According to r²SCAN, the Ag-Al compound AgAl in P6/mmm, #191 (in the AgIn lattice) (remark: doubtful) has a mean density of states in a window of roughly ±0.2 eV centred on E<sub>F</sub> of 0.366 states/eV per atom.

According to GAM, Rb<sub>3</sub>TeO<sub>3</sub>F<sub>3</sub> in R3, #146 has a CBM effective mass of 0.69 m_0.

At the r²SCAN level, A15 elemental tantalum shows a cell volume per atom of 19 Å3/atom. In the lab, Ta (P-421m) shows a volume of 18.44 Å³/atom (295 K, diffraction).

According to HISS, the vanadium aluminum carbide V<sub>5</sub>Al<sub>2</sub>C<sub>3</sub> in R-3m, #166 ([1-100], [11-20] shear strain component = +3%) has a mean density of states in a window of roughly ±0.2 eV centred on E<sub>F</sub> of 0.355 states/eV per atom.

According to SOGGA11, Cr<sub>2</sub>TiTe<sub>2</sub>Se<sub>2</sub> in Cm, #8 (-1.5% uniaxial strain parallel to [100]) has a mean density of states in a window of roughly ±0.2 eV centred on E<sub>F</sub> of 0.617 states/eV per atom, a spin polarisation of the electronic states near the Fermi level of 42.49 % and a maximum atom-resolved spin moment of 3.084 Bohr magnetons.

According to r²SCAN, the Mg-Sc-Al compound MgScAl<sub>6</sub> in P4/mmm, #123 (ε<sub>biax</sub> = +0.5% in the (001) plane) has a cell volume per atom of 17 Å3/atom.

According to r2SCANh, wurtzite zinc monoxide in P6<sub>3</sub>mc, #186 (ε<sub>biax</sub> = +1.2% in the (10-10) plane) has a theoretical VBM–CBM gap of 2.0 eV. In the lab, unstrained ZnO (P63mc) shows a band gap of 3.2 eV (300 K).

At the LDA+U level, the rubidium sodium iron bromide Rb<sub>2</sub>NaFeBr<sub>6</sub> in Immm, #71 (uud state) shows a magnetization M of 0.2 μB/atom.